First-principles data

Formula & Space group & Case & lab value & Functional & Remark & Result \\
\hline
Rh₂Si & Pnma & (110) surface, outer planes as cut: Rh/Rh/Si/Si at depths of 0.0/0.4/0.6/0.8 Å, axes: 5.5 × 3.9 × 7.4 Å & - & RPBE//rev-vdW-DF2 & not checked against measurements & electron work function 4.48 eV \\
Zr-doped Rh(111) with 0.25 ML Zr substituted in the surface layer & - & - & - & RPBE & the added element's arrangement is assumed & electron work function 4.43 eV \\
TiSi & Pnma & (210) surface, outer planes as cut: Si2/Si2/Ti2/Ti2 at depths of 0.0/1.6/1.8/2.3 Å, axes: 6.5 × 3.6 × 5.0 Å & - & rev-vdW-DF2 & not checked against measurements & electron work function 5.13 eV \\
Ru & P6₃/mmc & (011̄4) surface, stepped surface with (0001) terraces, unreconstructed & Ru (hcp, P63/mmc): work function 4.71 eV (298 K) & r²SCAN+rVV10 on rescaled PBEsol geometries & not checked against measurements & electron work function 4.59 eV \\
NiSi₂ & - & (221) surface, fluorite structure, unreconstructed, terrace ending in a whole Si-Ni-Si layer, vicinal to (111), second lowest-energy edge termination in PBEsol at midway chemical potentials, whose least coordinated atom is Ni with 4 neighbours, with 1 fewer Si atom per period than the crystal and its terraces would have & - & r²SCAN+rVV10 on rescaled PBEsol geometries & not checked against measurements & electron work function 4.78 eV \\
TiN & Fm-3m & (331) surface, unreconstructed, vicinal to N-ended (111), second lowest-energy edge termination in PBEsol at midway chemical potentials, whose least coordinated atom is N with 2 neighbours, with 0.33 more N atoms per period than the crystal and its terraces would have & TiN (Fm-3m): work function 3.74 eV (approximate value) & r²SCAN+rVV10 on rescaled PBEsol geometries & not checked against measurements; run without spin, though a magnetic state lies lower & electron work function 7.64 eV \\
Mo & Im3̄m & (501) surface, stepped surface with (100) terraces, unreconstructed & Mo (Im-3m): work function 4.55 eV (zero-temperature intercept of linear fit in T) & DFT-PBEsol & not checked against measurements & electron work function 3.93 eV \\
Al & Fm3̄m & cleavage through a sheet of Os on Al sites in the (111) plane, Γ_Os = 3.63 nm⁻² (1 per 4 primitive 2D cells), cell charge q = 0, cut between atomic planes spaced by 2.30 Å, post-cleavage state with Os on the geometry-optimized surface & - & DFT-r2SCAN & - & electron work function (of the face with Os) 4.34 eV \\
PtAl2 & Fm-3m & (311) surface, outer planes as cut: Al/Pt/Al/Al at depths of 0.0/0.4/0.9/1.8 Å & - & rev-vdW-DF2 & not checked against measurements; the surface reconstructs far from this termination & electron work function 4.46 eV \\
ZrSi₂ & Cmcm & (131) surface, outer planes as cut: Zr/Si/Si/Zr at depths of 0.0/0.1/1.9/2.0 Å, axes: 3.7 × 14.8 × 3.7 Å & ZrSi2 (Cmcm): work function 3.95 eV & r²SCAN+rVV10//rev-vdW-DF2 & not checked against measurements & electron work function 3.39 eV \\
Cu(111) with Pt in a quarter of its top layer & - & - & - & DFT-PBEsol & the added element's arrangement is assumed & electron work function 5.17 eV \\
NiAl & Pm3̄m & (301) surface, Al-terminated (100) vicinal, no reconstruction, 2nd-lowest-energy step termination at mid-range μ in PBEsol, lowest CN = 6 (Al), Al step excess of +0.5 atoms per period over bulk and terrace contributions & NiAl (CsCl structure (B2), Pm-3m): work function 4.81 eV ((110) face, photoemission low-energy cutoff) & DFT-PBEsol & not checked against measurements & electron work function 4.21 eV \\
Ni₂Al₃ & P3̄m1 & (101̄2) surface, outer planes as cut: Al/AlNi/AlNi/Al at depths of 0.0/0.7/1.3/2.0 Å, axes: 4.0 × 4.0 × 4.9 Å & - & RPBE//rev-vdW-DF2 & not checked against measurements & electron work function 4.13 eV \\
CoSi₂ & - & (223) surface, CaF₂ structure, non-reconstructed, cut off-axis from (111), complete Si–Co–Si sandwich atop each terrace, step-edge termination with the third lowest PBEsol energy midway between the Si-rich and Co-rich limits, fewest neighbors on Co (4), 1 fewer Si per edge repeat than bulk and terraces account for & - & DFT-PBEsol & not checked against measurements & electron work function 4.76 eV \\
Pt₂Si & I4/mmm & (213) surface, outer planes as cut: Pt/Si/Pt/Pt at depths of 0.0/0.3/0.7/1.3 Å, axes: 4.0 × 4.0 × 6.0 Å & Pt2Si (I4/mmm): work function 5.6 eV & RPBE//rev-vdW-DF2 & not checked against measurements & electron work function 4.97 eV \\
Ir(110)-(1×2), with missing rows & - & - & - & r²SCAN+rVV10 & - & electron work function 5.29 eV \\